First-principles data

Experiment gives undoped Cs3Bi2Br9 (layered vacancy-ordered perovskite, P-3m1) an optical gap of 2.46 eV (powder, UV-vis reflectance). B3PW91 gives Te substituting for Br (Te(Br)) (next to 2 Bi) in trigonal Cs₃Bi₂Br₉ (cesium bismuth bromide) (P3̄m1) (1/18 substitution) a computed largest eigenvalue gap in the neighborhood of the Fermi level of 1.700 eV, a computed E_LUMO − E_HOMO of 0.000 eV, a total magnetic moment per cell of 1 Bohr magnetons and a maximum atom-resolved spin moment of 0.595 Bohr magnetons.

PBEsol predicts that orthorhombic NiSiSe (Pca2₁) has a formation energy per atom of -0.4 eV/atom.

HSE06 gives Ag substituting for Sn in D019 Ti3Sn (P63/mmc) (25% Ag) (remark: doubtful: the average over energy may be far from the value at the Fermi level itself, and can even change the other way) a DOS near EF (about ±0.4 eV) of 0.644 states/eV per atom.

PBEsol predicts that a (112̄0) slab of hexagonal Hf₂S (dihafnium sulfide) (P6₃/mmc) (8.4 Å thick layer) has a surface energy σ of 2.0 J/m².

r2SCAN predicts that Na substituting for Ti (7-fold site) in Ti5Se4 (I4/m) (20% Na) has a DOS near EF (about ±0.4 eV) of 0.763 states/eV per atom.

PBEsol predicts that a neutral Fe monovacancy (V(Fe)) in tetragonal FeCoPt₂ (I4/mmm) (32-atom host supercell, chemical potentials taken from the elemental phases) has an E_f of 2.0 eV.

r2SCAN predicts that a (110) slab of cubic YbHg (Pm3̄m) (13.0 Å thick layer) has a work function Φ of 3.3 eV.

PBEsol gives a film, in (001) orientation, of EuCrO₃ (≈8 Å thick, O → Se substitution at the outermost O sites) a mean distance to the closest neighbouring atom of 2.056 Å, a vertical distance between the top and bottom atoms of 8.994 Å and a minimum distance d_min from a substitution site to any atom in the rest of the slab of 2.348 Å.

HSE06 gives a (110) slab of pyrite-type GeN₂ (9.9 Å thick layer) a work function Φ of 5.0 eV.

PBEsol gives the (11-20) surface of BaPdZnAl (R3m) (10.9 Å film) a surface energy σ of 0.9 J/m².

PBEsol predicts that cubic RuFeIrSi (F4̄3m) has a net spin moment of 1.0 μB per atom.

r2SCAN predicts that a neutral Na monovacancy (V(Na)) (7-fold site) in orthorhombic Na₂PtTe₂ (Cmc2₁) (30-atom host supercell, chemical potentials taken from the elemental phases) has an E_f of 2.2 eV.

PBEsol+D3(BJ) gives rhombohedral K₂SrSnBr₆ (R3) (remark: doubtful: it includes the strain energy of another functional's geometry) a formation energy per atom of -1.9 eV/atom.

optB88-vdW gives Bi substituting for In (Bi(In)) in cubic Co₄InSe₈ (F4̄3m) (1/4 substitution) (remark: doubtful: it includes the strain energy of another functional's geometry) a substitutional energy of 1.2 eV.

AM05 gives trigonal Ni₂AuCuSn₄ (P3̄m1) a computed band gap of 0.0 eV.

HSE06 gives tetragonal Fe₁₅GaAl₄ (P4/mmm) (remark: doubtful: it relaxed to a cell whose proportions differ from the given one's by over 8%) a DOS near EF (about ±0.4 eV) of 0.359 states/eV per atom, a spin polarisation near the Fermi level of -36.45 % and a maximum atom-resolved spin moment of 3.067 Bohr magnetons.

r2SCAN+rVV10 gives Li substituting for C in rhombohedral graphite (C) (R-3m) (1 in 64) (remark: doubtful: the cell's symmetry or starting geometry may have kept it from a lower structure) an average nearest-neighbor distance at the 3-coordinate dopant site of 2.064 Å.

PBEsol+DMFT gives Rh substituting for Sr (Rh(Sr)) (17-fold site) in β-strontium orthosilicate (P2₁/c) (1/8 substitution) a largest screened d-shell local moment in the paramagnetic phase of 2.711 Bohr magnetons and a largest instantaneous d-shell moment m_inst of 2.760 Bohr magnetons.

revM11 gives In5AlSb6 (P3m1) a computed largest eigenvalue gap in the neighborhood of the Fermi level of 4.143 eV and a computed E_LUMO − E_HOMO of 4.143 eV.

r2SCAN+SOC gives Ta substituting for Ti (Ta(Ti)) in tetragonal TiRh₄Zn₂Al (P4/mmm) (1/4 substitution) a substitutional energy of 0.5 eV.

HISS gives Y substituting for Sc (5-fold site) in Sc8Ru2Al (Cm) (1 in 24) a DOS near EF (about ±0.4 eV) of 0.497 states/eV per atom.

HSE06 gives a neutral O monovacancy (V(O)) (3-fold site) in orthorhombic NaAgN₂O₄ (Fdd2) (32-atom simulation cell) a computed largest eigenvalue gap in the neighborhood of the Fermi level of 2.283 eV, a computed E_LUMO − E_HOMO of 2.283 eV, a total magnetic moment per cell of 2 Bohr magnetons and a maximum atom-resolved spin moment of 0.802 Bohr magnetons.

Measurements on KMnF3 (Pnma) find an ordered moment of 4.8 μB (for Mn, give or take 0.2, at 10 K, by neutron diffraction, on a powder). SCAN+rVV10 predicts that KMnF3 (I4/mcm) has a maximum atom-resolved spin moment of 4.563 Bohr magnetons.

PBEsol gives trigonal AlB₂P₃ (P3m1) a DOS near EF (about ±0.4 eV) of 0.116 states/eV per atom.